Computed values

With AMSET without the carriers' screening of phonons (r2SCAN's bands fitted to HSE06's, with spin-orbit coupling), we obtain for Mg₂HgTe₃ (Fdd2) (temperature: 900, bands: hse06, carriers: holes, doping: 19) a Seebeck coefficient with 10¹⁹ holes per cm³ at 900 K by AMSET of 456 μV/K, a peak power factor with holes at 900 K by AMSET of 6.2 μW/(cm K²), a peak power factor with holes at 900 K by AMSET along the best axis of 7.5 μW/(cm K²), a ratio of the best axis's peak power factor with holes at 900 K by AMSET to the worst axis's at that doping of 1.9 and a peak figure of merit with holes at 900 K for an assumed lattice of 0.45.

With r2SCAN+rVV10, we obtain for lead polonide (PbPo) (P6₃/mmc) a volume of 37 Å³/atom. Measurements on PbPo (Fm-3m) find a volume of 35.77 Å³/atom (diffraction).

Calculations on LaCu₂Sn₂ (P4/nmm) with r2SCAN yield a volume of 21 Å³/atom. In the lab, LaCu2Sn2 (P4/nmm) shows a volume of 20.94 Å³/atom (diffraction).

Calculations on beta-LiAsSe₂ with HSE06 with spin-orbit coupling yield a theoretical band gap of 1.1 eV. Experiment gives it a band gap of 1.11 eV (powder).

Calculations on chromium niobate (CrNbO₄) (Cmmm) with a learned potential, harmonic, on a structure that the potential relaxed and DFT didn't yield a lowest optical phonon at Γ (negative if imaginary) by a learned potential of -106 cm⁻¹, a highest phonon at Γ without the LO shift by a learned potential of 824 cm⁻¹, a lowest phonon among the waves that double the cell (negative if imaginary) by a learned potential of -95 cm⁻¹, a most imaginary phonon (negative, or 0 if there is none) by a learned potential of -106 cm⁻¹ and a top of the phonon spectrum by a learned potential of 834 cm⁻¹.

Calculations on InV7O18 (R32) (temperature: 300) with Boltzmann equation in PET-OMat, on a structure that the potential relaxed and DFT didn't (remark: without scattering by spins) yield a lattice thermal conductivity along b at 300 K by the Boltzmann equation in a learned potential of 0.91 W/(m K) and a lattice thermal conductivity along c at 300 K by the Boltzmann equation in a learned potential of 2.73 W/(m K).

With r2SCAN, we obtain for SnSb₄As₃ (R3m) an energy above competing phases of 23 meV/atom and a states at Fermi level of 0.24 per eV per atom.

Calculations on the HfCuSi (110) surface (I4/mmm) with r2SCAN yield a surface energy of 2.0 J/m2.

Calculations on Ni₇Pd (Fm3̄m) with PBEsol yield a phonon-limited resistivity at 300 K along the best direction of 2.09 μΩ cm, a mean spin polarisation of a current that phonons alone scatter of 74 %, a size of the mean spin polarisation of a current that phonons alone scatter of 74 % and a largest spin polarisation along any direction of a current that phonons alone scatter of 74 %.

Calculations on ZnPdO2 (P42/mmc) (temperature: 900, bands: hse06, carriers: electrons, doping: 19) with phonons at Γ and the response to a field (r2SCAN) yield a static permittivity, as AMSET was given it of 10.5 and a polar phonon's effective energy of 49 meV.

Calculations on SnBiSb₂ (R3m) with r2SCAN+rVV10 yield a density of 7.67 g/cm³, a cohesive energy of 2.89 eV/atom and a states at Fermi level of 0.466 per eV per atom.

Calculations on MnPtSb (F4̄3m) with r2SCAN yield a density of 10.30 g/cm³, an energy above competing phases of -40 meV/atom, a cohesive energy of 4.43 eV/atom and a states at Fermi level of 0.30 per eV per atom. Experimentally, it has a density of 10.38 g/cm³ (C1b, slowly cooled from 850 C, ordered).

With Boltzmann equation in the hybrid HSE06, we obtain for AlSi3C3N (P3m1) (temperature: 300, grain: 20) a mean lattice thermal conductivity at 300 K by the Boltzmann equation in HSE06 of 285.54 W/(m K), a lattice thermal conductivity in its worst direction at 300 K by the Boltzmann equation in HSE06 of 205.59 W/(m K), a ratio of the best direction's lattice thermal conductivity to the worst's at 300 K by the Boltzmann equation in HSE06 of 1.58, a mean width of the phonons, as a share of their frequency, at 300 K by the Boltzmann equation in HSE06 of 0.15 %, a share of the lattice thermal conductivity that is tunnelling between modes at 300 K by the Boltzmann equation in HSE06 of 0.03 % and a mean lattice thermal conductivity in HSE06 at 300 K in grains of 20 nm of 28.4 W/(m K).

With HSE06 with spin-orbit coupling, we obtain for TlBaPbBiAsF₅ (R3m) a linear coefficient of the conduction edge's spin splitting in HSE06 of 2.32 eV Å, an overall share of the conduction edge's spins on one axis in HSE06 of 50 %, an excess of the least direct gap over the band gap with spin-orbit coupling in HSE06 of 0.00 eV, an overall share of the valence edge's spins on one axis in HSE06 of 50 %, a valley splitting of the valence edge in HSE06 of 0.000 meV and a share of Rashba's pattern in the conduction edge's spins in HSE06 of 100 %.

With r2SCAN, we obtain for Y3Ta3OsIr4PtSb6 (Pmm2) a shear modulus of 69 GPa and a Young's modulus of 180 GPa.

Calculations on HfTe₂O₈ (P2₁) with DD-r2SCANH with spin-orbit coupling yield a theoretical band gap of 3.9 eV.